{"compound": "wurtzite zinc oxide", "space_group": "P63mc, no. 186", "system": "under biaxial strain of +0.8% in the (0001) plane", "method": "PBEsol", "remark": "without LO-TO splitting", "top zone-centre optical mode [cm^-1]": 525, "experiment": "unstrained ZnO (P63mc): highest zone-centre phonon 551.7 cm⁻¹ (single crystal, 10 K, inelastic neutron scattering)"}
{"compound": "ordered Ta0.5Nb0.5C", "space_group": "P-6m2, no. 187", "method": "PBEsol", "remark": "without LO-TO splitting", "top zone-centre optical mode [cm^-1]": 693}
{"compound": "AuGa2", "space_group": "Fm-3m", "system": "-2.4% uniaxial strain along [001]", "method": "CHGNet 0.3.0 (machine-learned potential)", "remark": "without LO-TO splitting", "top zone-centre optical mode [cm^-1]": 91}
{"compound": "Pb2HgTe3", "space_group": "P-3m1, no. 164", "method": "PET-OMat-S (machine-learned potential)", "remark": "without LO-TO splitting", "top zone-centre optical mode [cm^-1]": 105}
{"compound": "AlBP2", "space_group": "P-4m2", "system": "-0.75% biaxial strain in the (110) plane", "method": "PET-OMat-S (machine-learned potential)", "remark": "without LO-TO splitting", "top zone-centre optical mode [cm^-1]": 674}
{"compound": "rhenium monosilicide", "space_group": "P213, no. 198", "method": "PET-OMAD-S (machine-learned potential)", "remark": "without LO-TO splitting", "top zone-centre optical mode [cm^-1]": 446}
{"compound": "hcp Cd", "space_group": "P63/mmc", "system": "at 3 GPa", "method": "LDA", "remark": "without LO-TO splitting", "top zone-centre optical mode [cm^-1]": 138}
{"compound": "zinc-blende InP", "space_group": "F-43m", "system": "at 4 GPa", "method": "PET-OMAD-S (machine-learned potential)", "remark": "without LO-TO splitting", "top zone-centre optical mode [cm^-1]": 318, "experiment": "InP (zinc blende, F-43m) at ambient pressure: highest zone-centre phonon 305 cm⁻¹ (single crystal, 300 K, Raman scattering)"}
{"compound": "rock-salt lithium iodide", "system": "under biaxial strain of +1.5% in the (001) plane", "method": "PBEsol", "remark": "without LO-TO splitting", "top zone-centre optical mode [cm^-1]": 182, "experiment": "LiI (Fm-3m): highest zone-centre phonon 144 cm⁻¹ (film, far-infrared transmission)"}
{"compound": "HfTa2C3", "space_group": "P-3m1", "method": "r²SCAN", "remark": "without LO-TO splitting", "top zone-centre optical mode [cm^-1]": 656}
{"compound": "GaB2N2P", "space_group": "I-4m2", "method": "r²SCAN", "remark": "without LO-TO splitting", "top zone-centre optical mode [cm^-1]": 943}
{"compound": "cubic boron nitride", "system": "under 5 GPa", "method": "PET-OMAD-S (machine-learned potential)", "remark": "without LO-TO splitting", "top zone-centre optical mode [cm^-1]": 1043, "experiment": "BN (zinc blende, F-43m) at ambient pressure: highest zone-centre phonon 1055 cm⁻¹ (UV Raman)"}
{"compound": "Ba2AsCl", "space_group": "R-3m, no. 166", "method": "PET-OMAD-S (machine-learned potential)", "remark": "without LO-TO splitting", "top zone-centre optical mode [cm^-1]": 145}
{"compound": "rock-salt TiN", "space_group": "Fm-3m", "system": "-3.6% uniaxial strain along [110], other dimensions held", "method": "MEAM (force field)", "remark": "without LO-TO splitting", "top zone-centre optical mode [cm^-1]": 599}
{"compound": "LaFe2P2", "space_group": "I4/mmm", "method": "PBEsol", "remark": "without LO-TO splitting", "top zone-centre optical mode [cm^-1]": 433}
{"compound": "zinc-blende GaAs", "space_group": "F-43m", "system": "+1.2% uniaxial strain along [110]", "method": "GFN1-xTB (tight binding)", "remark": "without LO-TO splitting", "top zone-centre optical mode [cm^-1]": 213, "experiment": "unstrained GaAs (F-43m): highest zone-centre phonon 268.2 cm⁻¹ (far-infrared ellipsometry)"}